First-principles data

monoclinic AlAs4GaIn2 (Cm) (lattice parameters set to In2GaAlSb4 values) was studied in r2SCAN (remark: without LO-TO splitting), where its highest Γ-point phonon frequency equals 264 cm^-1.

tetragonal Cd2ClFH4Rb2 (I4/mmm) was studied in PET-MAD-S 1.6 (machine-learned potential), where its average volume per atom equals 17.7 A^3/atom.

rhombohedral CSi3 (R-3m) was studied in GFN1-xTB (tight binding), where its average volume per atom equals 16.3 A^3/atom.

triclinic Al7As2P4Sb (P1) was studied in r²SCAN+SOC, where its theoretical E_gap equals 1.63 eV.

tetragonal CSi (P42/mnm) was studied in SCAN, where its average volume per atom equals 10.7 A^3/atom. As measured, CSi (R3m) has a volume of 10.36 Å³/atom (diffraction).

Within PBEsol, Mg4LaGa3 (P4/mmm) is found to have an electronic DOS in a window of about ±0.2 eV centered on the Fermi energy of 0.372 states/eV per atom, a Voigt–Reuss–Hill shear modulus of 35.80 GPa, a VRH-averaged elastic modulus E of 87.81 GPa, an elastic stiffness constant C11 of 92.90 GPa, an elastic stiffness constant C12 of 36.79 GPa and an elastic stiffness constant C13 of 30.60 GPa.

cubic Cd3Nb (Pm-3m) was studied in r2SCAN (remark: without LO-TO splitting), where its highest Γ-point phonon frequency equals 187 cm^-1.

Within r²SCAN+rVV10, tetragonal BNiRh2Y (P4/mmm) is found to have a formation enthalpy of -0.74 eV atom⁻¹.